Calculated properties

1. Pb2AlTaO6 (P4/mmm, tetragonal): DFT-HSE06 E_form -2.3 eV atom⁻¹
2. PbRuTeO6 (P312, trigonal), +2% biaxial strain in the (0001) plane, other dimensions held: DFT-PBEsol magnetic moment 0.2 μ_B/atom
3. Ti3ZnGa3Ge2 (P-62m): AM05 E_form -0.3 eV atom⁻¹
4. Nb4VCr (Amm2, orthorhombic): DFT-PBEsol bulk modulus 191 GPa
5. YVO4 (I41/amd), +1.5% shear strain between [001] and [100]: DFT (LDA) calculated smallest direct gap 2.948 eV [experiment: unstrained YVO4 (I41/amd): band gap 3.7 eV (phosphor host, Eu activated)]
6. Pb2SiGe3 (Cm, monoclinic), at 4 GPa: DFT-r2SCAN (remark: without LO-TO splitting) highest phonon wavenumber at q = 0 (without LO–TO splitting) 399 cm⁻¹
7. PdNiIn (P4/nmm, tetragonal), on the lattice of PdNiGe: SevenNet-l3i5 (machine-learned potential) (remark: without LO-TO splitting) highest phonon wavenumber at q = 0 (without LO–TO splitting) 271 cm⁻¹
8. Ca3SnS4 (P4/mmm, tetragonal): DFT-HSE06 calculated smallest direct gap 0.760 eV
9. La2Pt2Mg (Immm, orthorhombic): DFT-HSE06 calculated electronic band gap 0.0 eV
10. HfGeO4 (Cmmm, orthorhombic): DFT-r2SCAN hole conductivity effective mass (directional harmonic mean) 1.659 m₀, Voigt–Reuss–Hill shear modulus 125.8 GPa, Hill Young's modulus EH 321.5 GPa, VRH Poisson's ratio 0.278, polycrystalline longitudinal elastic wave velocity vl 7.154 km s⁻¹
11. TaNbCo3Cu (R3m, rhombohedral), +1.5% biaxial strain in the (0001) plane: DFT-HSE06 volume 13 Å^3/atom
12. BeTe (P4/nmm, tetragonal): r2SCAN+D3(BJ) lowest zone-centre optic mode frequency (negative when imaginary) 72.81 cm⁻¹, mean phonon thermal conductivity κph at a temperature of 300 K 18.93 W m⁻¹ K⁻¹, κph(300 K) perpendicular to the c axis 27.59 W m⁻¹ K⁻¹, lattice thermal conductivity parallel to c (300 K) 1.599 W m⁻¹ K⁻¹, mean κ_lat of the monoisotopic crystal at T = 300 K 20.16 W m⁻¹ K⁻¹
13. W2IrNi (Pmm2, orthorhombic), -1.5% uniaxial strain along [100]: DFT-r2SCAN lowest zone-centre optic mode frequency (negative when imaginary) 90.12 cm⁻¹
14. L10 NiFe, +0.5% biaxial strain in the (110) plane: vdW-DF2 (remark: without LO-TO splitting) highest phonon wavenumber at q = 0 (without LO–TO splitting) 253 cm⁻¹
15. Rb3TlCl4 (I4/mmm, tetragonal), +3% biaxial strain in the (100) plane: PET-OMat-S (machine-learned potential) E_strained − E_unstrained 6.757 meV atom⁻¹, average in-plane stress (tensile positive) 0.888 GPa
16. Li2GeSe3 (Imm2, orthorhombic): TASK hole conductivity effective mass (directional harmonic mean) 0.987 m₀
17. Lu2HfIr3Co3In3 (Imm2, orthorhombic): rev-vdW-DF2 (remark: not the ground state) magnetic moment 0.1 μ_B/atom
18. Ag3PS4 (Pmn21), -1% biaxial strain in the (100) plane: DFT-HSE06 calculated electronic band gap 2.4 eV [experiment: unstrained Ag3PS4 (Pmn21): optical gap 2.43 eV (at room temperature, by diffuse reflectance)]
19. Nb5Al (Cmmm, orthorhombic): DFT-HSE06 volume 17 Å^3/atom
20. CrNiP (P-62m): DFT-HSE06 volume 12 Å^3/atom
21. YbAgRuSi2 (F222, orthorhombic): DFT-HSE06 DOS near EF (about ±0.4 eV) 0.463 states/eV per atom, E_mix (ref. YbRu2Si2 and YbAg2Si2, both I4/mmm) 158.4 meV atom⁻¹
22. Ti4ZrMo3C4 (R3m, rhombohedral): DFT-HSE06 DOS near EF (about ±0.4 eV) 0.614 states/eV per atom
23. CaO2 (Cmcm, orthorhombic), +1.5% biaxial strain in the (001) plane: DFT-HSE06 calculated electronic band gap 4.4 eV
24. WIn2AsO8 (Cmmm, orthorhombic), on the lattice of WIn2SbO8: vdW-DF-C09 DOS near EF (about ±0.4 eV) 0.115 states/eV per atom